{"compound": "Rh2Pd7", "space_group": "P-31m", "method": "DFT-r2SCAN", "N(E) within ~0.2 eV of E_F [states/eV per atom]": 1.943}
{"compound": "HBiSe2O6", "system": "neutral Se vacancy (site 1 of 2) in a sheet, 30-atom cell, from the pure elements", "method": "DFT-r2SCAN", "formation enthalpy [eV]": 3.47}
{"compound": "Ba₂ZnBi₂ (100) surface", "space_group": "Cmc2₁", "system": "7.3 Å film", "method": "DFT-r2SCAN", "valence band maximum below the vacuum level [eV]": 3.46}
{"compound": "Ca₂Rh₃Zn", "space_group": "R3̄m", "system": "neutral Ca-on-Zn antisite defect, 24-atom cell", "method": "PBEsol+DMFT", "long-time d-shell moment in the paramagnet (maximum over sites) [μ_B]": 0.093, "largest unscreened (instantaneous) d-shell local moment [μ_B]": 1.074}
{"compound": "Rb₂LiCrBr₆", "space_group": "P3̄m1", "method": "DFT-r2SCAN", "a-axis lattice constant [Å]": 7.400, "lattice parameter c [Å]": 6.402}
{"compound": "LiTl₂GaF₆ (112̄0) surface", "space_group": "P3̄m1", "system": "5.9 Å film", "method": "DFT-r2SCAN", "electron affinity [eV]": 2.10}
{"compound": "Mg₂ZrPt₃", "space_group": "P4/mmm", "system": "Hf dopant on a Zr site, 1 in 4", "method": "LAK", "N(E) within ~0.4 eV of E_F [states/eV per atom]": 0.464}
{"compound": "RbZn₂BO₃Br₂", "space_group": "R32", "system": "Hg dopant on a Zn site, 1 in 8", "observed": "undoped RbZn2BO3Br2 (R32): optical gap = 5.79 eV (UV absorption edge)", "method": "r²SCAN+D3(BJ)-ATM", "calculated largest energy gap near the Fermi level [eV]": 3.441, "calculated HOMO-LUMO gap [eV]": 3.441}
{"compound": "ZnBi₂MnO₆", "space_group": "R3", "method": "r²SCAN+rVV10", "maximum site-projected spin moment [μ_B]": 2.608}
{"compound": "CoNi₄ (101̄1) surface", "space_group": "R3̄m", "system": "4.2 Å film", "method": "DFT-r2SCAN", "surface energy [J m⁻²]": 2.55}
{"compound": "Ni₅Si", "space_group": "Pmmn", "method": "DFT-PBEsol", "formation energy [eV per atom]": -0.33}
{"compound": "Sn₃GeO₈", "space_group": "Pmmm", "system": "neutral missing Sn atom (site 1 of 3), 24-atom cell", "method": "SCAN", "total spin magnetic moment of the cell [μ_B]": 4, "maximum site-projected spin moment [μ_B]": 0.579}